DFT results

Q: What does r²SCAN+D3(BJ) give for In3PSb2 in Imm2?
A: The speed of sound (shear waves, polycrystal) is 2.175 km/s and the θ_D from elastic constants is 229.3 K.

Task: estimate the SCAN result for TiVO₄ in #119 (started as F222).
Answer: density of states N(E) averaged over approximately E_F ± 0.2 eV 0.500 states/eV per atom, degree of spin polarisation around E_F 99.92 % and largest local magnetic moment (spin contribution) 1.030 μB

Task: estimate the PBE result for RuPt2NiGe4 in Pm.
Answer: atomic volume 16.0 Å³/atom

Task: estimate the PBE result for β-SrSi₂.
Answer: atomic volume 23.0 Å³/atom
In experiments on it, the volume is 22.63 Å³/atom (diffraction).

Task: estimate the r2SCAN result for InPb₄Te₅ in #139 (-3% uniaxial strain along [100], other dimensions held) (remark: doubtful: the k-mesh, or the interpolation on it, may be too coarse).
Answer: density of states N(E) averaged over approximately E_F ± 0.2 eV 0.132 states/eV per atom

Q: What does PBE+D3(BJ) give for InTe in C2/m (+0.75% biaxial strain in the (001) plane)?
A: The atomic volume is 30.5 Å³/atom.
Measurements on unstrained InTe (Fm-3m) find a volume of 29.22 Å³/atom (diffraction).

Q: What does HSE06@PBE give for rutile SnO₂ in #136 (+1.5% biaxial strain in the (001) plane)?
A: The calculated band-gap energy is 2.21 eV.
In experiments on unstrained SnO2 (P42/mnm), the band gap is 3.6 eV (300 K, optical).

Task: estimate the PBEsol result for rhombohedral Sb (+1.5% biaxial strain in the (0001) plane).
Answer: strain perpendicular to the (0001) plane -1.584 %

Task: estimate the PET-MAD-S 1.6 (machine-learned potential) result for Ca₂Ge in #194.
Answer: atomic volume 26.3 Å³/atom
Measurements on Ca2Ge (P63mc) find a volume of 31.39 Å³/atom (diffraction).

Task: estimate the PBEsol result for InGaSe3 in P63/mmc (remark: doubtful: it includes the strain energy of another functional's geometry).
Answer: ΔH_f -0.36 eV per atom

Q: What does GFN1-xTB (tight binding) give for zinc-blende BP in #216 (+1.5% uniaxial strain along [111])?
A: The elastic strain energy is 2.960 meV/atom and the applied uniaxial stress (σ > 0 for tension) is 5.246 GPa.

Task: estimate the r2SCAN result for Cs₂KCo₂F₉ in #194.
Answer: largest local magnetic moment (spin contribution) 3.190 μB

Q: What does MACE-MPA-0 (machine-learned potential) give for Pd4SiGe in P-6m2 (at 6 GPa)?
A: The atomic volume is 14.4 Å³/atom.

Q: What does r2SCAN give for LaScB2O6 in R-3?
A: The ΔH_f is -3.34 eV per atom.

Q: What does LDA give for LaMnCuGe2 in I-4m2?
A: The density of states N(E) averaged over approximately E_F ± 0.2 eV is 0.489 states/eV per atom, the degree of spin polarisation around E_F is -31.57 % and the largest local magnetic moment (spin contribution) is 3.690 μB.

Task: estimate the PBE+U result for Sr₃HfMn₂O₉ in #164.
Answer: largest local magnetic moment (spin contribution) 3.030 μB